Simulation summary

formula	symmetry	measured	method	remark	result
Gd₂Al₇	Imma, #74	-	r2SCAN	-	maximum local magnetic moment 7.17 μB; volume magnetization μ0M 0.00 T; spin polarization ratio at the Fermi energy (absolute value) 0.0 %; magnetic energy difference ΔE = E_other − EFM (lowest-energy other order) -35 meV per magnetic atom
LiBaMn₃N₃	P4/nmm, #129	-	r2SCAN	-	maximum local magnetic moment 3.32 μB; volume magnetization μ0M 0.00 T; magnetic energy difference ΔE = E_other − EFM (lowest-energy other order) -695 meV per magnetic atom
CuMnTe2	Pca21	-	r2SCAN	-	maximum local magnetic moment 4.20 μB; volume magnetization μ0M 0.42 T; spin polarization ratio at the Fermi energy (absolute value) 100 %; magnetic energy difference ΔE = E_other − EFM (lowest-energy other order) 61 meV per magnetic atom
CsNaFeO₃	Cmcm, #63	-	r²SCAN+U	-	maximum local magnetic moment 3.14 μB; volume magnetization μ0M 0.00 T; magnetic energy difference ΔE = E_other − EFM (lowest-energy other order) -70 meV per magnetic atom
YFe₄Ge₂	P4₂/mnm, #136	YFe4Ge2 (Pnnm): ordered moment 0.63 μB (polycrystal, for Fe, 1.5 K, neutron powder diffraction)	r2SCAN	-	maximum local magnetic moment 2.70 μB; volume magnetization μ0M 1.09 T; spin polarization ratio at the Fermi energy (absolute value) 31 %; magnetic energy difference ΔE = E_other − EFM (lowest-energy other order) 52.9 meV per magnetic atom
AlVF6	R-3	-	r2SCAN	-	maximum local magnetic moment 1.54 μB; volume magnetization μ0M 0.25 T; magnetic energy difference ΔE = E_other − EFM (lowest-energy other order) 0.0 meV per magnetic atom
åkermanite-type Sr₂CoSi₂O₇	-	ordered moment 2.94 μB (single crystal, for Co, 2.3 K, single-crystal neutron diffraction), saturation moment per atom 0.2917 μB (single crystal, in a saturating field, 2 K, high-field magnetization up to 32 T)	r2SCAN	-	maximum local magnetic moment 2.45 μB; volume magnetization μ0M 0.00 T; magnetic energy difference ΔE = E_other − EFM (lowest-energy other order) -6 meV per magnetic atom
Mn₁₀O₉	P-4, #81	-	r2SCAN	-	maximum local magnetic moment 3.83 μB; volume magnetization μ0M 0.00 T; magnetic energy difference ΔE = E_other − EFM (lowest-energy other order) -318 meV per magnetic atom
EuMnB4	Cmmm	-	r2SCAN	the magnetic order is undecided	maximum local magnetic moment 6.42 μB; volume magnetization μ0M 1.33 T; spin polarization ratio at the Fermi energy (absolute value) 62 %; magnetic energy difference ΔE = E_other − EFM (lowest-energy other order) -80.3 meV per magnetic atom
LiCuFeF₆	P4₂nm, #102	-	PBE	-	maximum local magnetic moment 3.79 μB; volume magnetization μ0M 0.45 T; spin polarization ratio at the Fermi energy (absolute value) 100 %; magnetic energy difference ΔE = E_other − EFM (lowest-energy other order) 6 meV per magnetic atom
LaGdI₅Br	P1, #1	-	r²SCAN+rVV10	the magnetic order is undecided	maximum local magnetic moment 6.98 μB; volume magnetization μ0M 0.23 T; magnetic energy difference ΔE = E_other − EFM (lowest-energy other order) 0.0 meV per magnetic atom
NaMn₂SbTe	I4₁md, #109	-	r2SCAN	-	maximum local magnetic moment 4.18 μB; volume magnetization μ0M 0.00 T; magnetic energy difference ΔE = E_other − EFM (lowest-energy other order) -344 meV per magnetic atom
Np₃Ni₄Ge₄	Immm, #71	-	r2SCAN	the magnetic order is undecided	maximum local magnetic moment 3.55 μB; volume magnetization μ0M 0.72 T; spin polarization ratio at the Fermi energy (absolute value) 42 %; magnetic energy difference ΔE = E_other − EFM (lowest-energy other order) 0.6 meV per magnetic atom
Li₂MnO₂	P-3m1, #164	-	r2SCAN	-	maximum local magnetic moment 4.22 μB; volume magnetization μ0M 0.00 T; magnetic energy difference ΔE = E_other − EFM (lowest-energy other order) -31 meV per magnetic atom
NaMgFeF₆	R3, #146	-	r²SCAN+U	-	maximum local magnetic moment 4.10 μB; volume magnetization μ0M 0.00 T; magnetic energy difference ΔE = E_other − EFM (lowest-energy other order) -2 meV per magnetic atom
RbFe₂F₇	P4/mbm, #127	-	r²SCAN+U	-	maximum local magnetic moment 4.04 μB; volume magnetization μ0M 0.00 T; magnetic energy difference ΔE = E_other − EFM (lowest-energy other order) -120 meV per magnetic atom
Mn(OH)₂	P2₁2₁2₁, #19	Mn(OH)2 (trigonal, P-3m1): ordered moment 4.9 μB (for Mn, 4.2 K)	PBE	-	maximum local magnetic moment 3.86 μB; volume magnetization μ0M 0.00 T; magnetic energy difference ΔE = E_other − EFM (lowest-energy other order) -135.2 meV per magnetic atom
Ba2YTi3O8	P4/mmm	-	r2SCAN	the magnetic order is undecided	maximum local magnetic moment 0.19 μB; volume magnetization μ0M 0.01 T; spin polarization ratio at the Fermi energy (absolute value) 1 %; magnetic energy difference ΔE = E_other − EFM (lowest-energy other order) 1 meV per magnetic atom
KVF₄	Pnma, #62	-	r²SCAN+U	-	maximum local magnetic moment 1.50 μB; volume magnetization μ0M 0.00 T; magnetic energy difference ΔE = E_other − EFM (lowest-energy other order) -2 meV per magnetic atom
perovskite CeScO₃	-	-	r2SCAN	-	maximum local magnetic moment 0.92 μB
MnCr2NbO8	Imm2	-	r²SCAN+U	-	maximum local magnetic moment 2.70 μB; volume magnetization μ0M 0.77 T; spin polarization ratio at the Fermi energy (absolute value) 100 %; magnetic energy difference ΔE = E_other − EFM (lowest-energy other order) 4 meV per magnetic atom
Li₃Ni₄O₈	R-3, #148	-	r²SCAN+U	the magnetic order is undecided	maximum local magnetic moment 0.99 μB; volume magnetization μ0M 0.09 T; magnetic energy difference ΔE = E_other − EFM (lowest-energy other order) -1 meV per magnetic atom
BaMn2AsP	I4mm	-	r2SCAN	-	maximum local magnetic moment 3.80 μB; volume magnetization μ0M 0.00 T; magnetic energy difference ΔE = E_other − EFM (lowest-energy other order) -480 meV per magnetic atom
Na2MoF6	C2/m	-	r²SCAN+U	the magnetic order is undecided	maximum local magnetic moment 1.09 μB; volume magnetization μ0M 0.14 T; magnetic energy difference ΔE = E_other − EFM (lowest-energy other order) 0.0 meV per magnetic atom